First-principles data

[r²SCAN] CsTeF5 (No. 62) (remark: without LO-TO splitting): highest Γ-point phonon frequency = 616 cm-1
[r²SCAN] Ni3S2 (No. 155) (remark: without LO-TO splitting): highest Γ-point phonon frequency = 357 cm-1; vs expt.: highest zone-centre phonon = 351 cm⁻¹ (Raman)
[r²SCAN] β-Pt2Si (remark: has imaginary modes; without LO-TO splitting): highest Γ-point phonon frequency = 389 cm-1
[r²SCAN] HfZrO4 (P21) (remark: without LO-TO splitting): highest Γ-point phonon frequency = 733 cm-1
[r²SCAN] SrCaGeS4 (P21/m) (remark: has imaginary modes; without LO-TO splitting): highest Γ-point phonon frequency = 428 cm-1
[r²SCAN] ZrCr2 (No. 63) (remark: without LO-TO splitting): highest Γ-point phonon frequency = 311 cm-1
[r²SCAN] YMgGaS4 (No. 74) (remark: without LO-TO splitting): highest Γ-point phonon frequency = 370 cm-1
[r²SCAN] La3ONSe2 (No. 12) (remark: without LO-TO splitting): highest Γ-point phonon frequency = 526 cm-1
[r2SCAN+rVV10] CaHI (No. 129) (remark: without LO-TO splitting): highest Γ-point phonon frequency = 981 cm-1
[r²SCAN] PdRuF6 (No. 148) (remark: without LO-TO splitting): highest Γ-point phonon frequency = 567 cm-1
[r²SCAN] CaGa2GeO6 (No. 15) (remark: has imaginary modes; without LO-TO splitting): highest Γ-point phonon frequency = 832 cm-1
[r2SCAN+rVV10] YAuSe2 (No. 31) (remark: without LO-TO splitting): highest Γ-point phonon frequency = 236 cm-1